## V2B3 (space group Cmcm), compare: mixture
RPBE results
volume V from the Hammer–Hansen–Nørskov functional (RPBE): 8.47 Å³/atom
RPBE formation energy: -0.787 eV per atom
experiment: volume 8.41 Å³/atom (diffraction), formation enthalpy -345.18 kJ/mol (298 K)

## NiIrZn2 (space group #225), compare: structure
RPBE results
volume V from the Hammer–Hansen–Nørskov functional (RPBE): 13.48 Å³/atom
RPBE formation energy: -0.195 eV per atom